PBEsol+U gives cubic MnHfBa2O6 (Fm-3m, cubic) (remark: not the ground state) a magnetic moment of 0.30 μ_B/atom.
DFT-PBEsol gives trigonal MoV3S5Se3 (P3m1, trigonal) (on the lattice of W3MoS5Se3) a magnetic moment of 0.21 μ_B/atom.
DFT-PBEsol gives monoclinic Ag3Ti2 (C2/m, monoclinic) (remark: doubtful: two programs disagree under PBEsol) a magnetic moment of 0.41 μ_B/atom.
rVV10 gives monoclinic TaFeSe3 (P21/m, monoclinic) (remark: not the ground state) a magnetic moment of 0.30 μ_B/atom.
DFT-r2SCAN predicts that tetragonal Y2EuO4I (P4/mmm, tetragonal) (on the lattice of EuSb2O4I) has a magnetic moment of 0.75 μ_B/atom.
DFT-HSE06 gives tetragonal Zn6CuFe (P4/mmm, tetragonal) (remark: not the ground state) a magnetic moment of 0.30 μ_B/atom.
DFT-PBEsol gives inverse Heusler SnRuMn2 (remark: doubtful: the cells may be in different spin or electronic states, so their differences needn't come from the stated change) a magnetic moment of 1.52 μ_B/atom.
MS1 gives CrSiTe3 (R-3) (+2.4% uniaxial strain along [1-100]) a magnetic moment of 0.60 μ_B/atom. In experiments on unstrained CrSiTe3 (R-3), the saturation moment per atom is 0.572 μB (single crystal, 2 K, SQUID magnetometry).
DFT (LDA) predicts that ThCr2Si2-type Co2LaP2 has a magnetic moment of 0.18 μ_B/atom. As measured, Co2LaP2 (I4/mmm) has a net moment of 0.184 μB/atom (at 2 K, from Arrott plots of the magnetisation, on a single crystal).
DFT (LDA) predicts that BaCu3O4 (Cmmm) has a magnetic moment of 0.00 μ_B/atom.
DFT-r2SCAN predicts that tetragonal Co3Mo (I4/mmm, tetragonal) (on the lattice of MoPt3) (remark: doubtful) has a magnetic moment of 1.18 μ_B/atom.
PBEsol+SOC gives Co2Fe (C2/c) (+2.4% uniaxial strain along [010]) a magnetic moment of 1.86 μ_B/atom.
DFT (LDA) gives trigonal CoBaSiO6 (P312, trigonal) (remark: not the ground state) a magnetic moment of 0.21 μ_B/atom.
B1WC gives rhombohedral PtNiF6 (R-3, rhombohedral) (+1.5% biaxial strain in the (10-10) plane, other dimensions held) a magnetic moment of 0.25 μ_B/atom. When unstrained PtNiF6 (LiSbF6 type, R-3) is measured, the saturation moment per atom is 0.136 μB (4.2 K, magnetization vs 1/H).
DFT-PBEsol predicts that monoclinic CrY2N3 (C2/m, monoclinic) has a magnetic moment of 0.00 μ_B/atom.
DFT-r2SCAN gives L12 PtNi3 (Pm-3m) (+2% biaxial strain in the (110) plane, other dimensions held) a magnetic moment of 0.73 μ_B/atom. As measured, unstrained PtNi3 (Cu3Au type, Pm-3m) has a saturation moment per atom of 0.415 μB (0 K, ordered state).